Computed values

WMo3C4 in P-6m2; PET-OMAD-S (machine-learned potential); average volume per atom 10 Å3/atom
Ba2La2O2Se3 in C2/m; DFT-PBEsol; G_H 22.54 GPa; VRH-averaged elastic modulus E 57.96 GPa; highest Γ-point phonon frequency of the simulation cell 518.7 cm-1; Poisson's ratio (Voigt–Reuss–Hill average) 0.285; isotropic aggregate V_P 3.644 km/s; polycrystalline shear wave velocity 1.996 km/s
La₂AgSi in Fm3̄m; DFT-PBEsol (remark: without LO-TO splitting); highest phonon wavenumber at q = 0 (without LO–TO splitting) 190 cm-1
strontium hafnium oxide in R3̄, -1% biaxial strain in the (0001) plane; PET-OMAD-S (machine-learned potential); average volume per atom 14 Å3/atom
NbZn₂ in P6/mmm; MACE-MPA-0 (machine-learned potential); heat of formation 0.0 eV/atom
Ti₄IrAu in P4/mmm; DFT-PBEsol; heat of formation -0.5 eV/atom
L12 Fe₃Ge; DFT-r2SCAN; electronic density of states near the Fermi level (within about 0.2 eV) 0.396 states/eV per atom; average electron speed at the Fermi level 5.269 10⁵ m/s; spin polarization around the Fermi energy 8.80 %; largest local magnetic moment (spin contribution) 2.728 μB [lab value: ordered moment 2.2 μB (for Fe, magnetization and Mossbauer spectroscopy)]
BaSr2CaSe4 in P2/m, -3% uniaxial strain along [100], other dimensions held; DFT-HSE06 (remark: doubtful: two programs disagree under PBEsol); E_strain 7.210 meV/atom
tetrachloroplumbane in C2/c, at 4.5 GPa; LDA+SOC; lowest zone-centre optic mode frequency (negative when imaginary) 40.77 cm-1
Tl₂SrPbBr₆ in R3; BLYP; average volume per atom 43 Å3/atom
Mg2Ni in I4/mcm; DFT-PBEsol; elastic modulus C44 32.59 GPa; direction-averaged Drude plasma frequency 4.444 eV; unscreened plasma energy in the basal plane 4.805 eV; c-axis Drude plasma frequency 3.618 eV; (ρλ)_avg over directions 14.92 10⁻¹⁶ Ω m²; resistivity–mean free path product in the basal plane 12.94 10⁻¹⁶ Ω m²
Bi₃Sb₃WO₁₂ in R3; r2SCAN+D3(BJ) (remark: doubtful); electron band mass 1.07 m_0
MgZn₂Se₂Te in Imm2; DFT-HSE06 (remark: without LO-TO splitting); highest phonon wavenumber at q = 0 (without LO–TO splitting) 279 cm-1
InTiZnGa in Pmmm; HSEsol; lowest zone-centre optic mode frequency (negative when imaginary) 116.1 cm-1
IrZnIn₂ in P6₃/mmc; r2SCAN+SOC; electronic density of states near the Fermi level (within about 0.2 eV) 0.223 states/eV per atom
ScIn₂ in P6/mmm; DFT-r2SCAN; average volume per atom 23 Å3/atom
Ca₄PCl₅ in C2/m; DFT-HSE06 (remark: doubtful); hole effective mass (harmonic mean over directions) 0.847 m_0
CaLa₂In in P4/mmm; mBEEF; average volume per atom 34 Å3/atom
HfMo₃N₄ in Pm3̄m; DFT-PBEsol; average volume per atom 10 Å3/atom
Sc₂NiAg in Fm3̄m; DFT-PBEsol; heat of formation -0.3 eV/atom
CdAlAsS in R3m, on the lattice of CdGaAsS; DFT (LDA); computed bandgap energy 1.1 eV
In₂Ga₂PSb₃ in Cm, at 4.5 GPa; DFT-r2SCAN (remark: without LO-TO splitting); highest phonon wavenumber at q = 0 (without LO–TO splitting) 364 cm-1
MgAg₂SiSSe₃ in Cm; DFT-PBEsol; bulk modulus B 59 GPa
calcium metastannate in C2/m; rigid-ion Morse (force field); average volume per atom 14 Å3/atom [lab value: CaSnO3 (Pm-3m): volume 10.97 Å³/atom (diffraction)]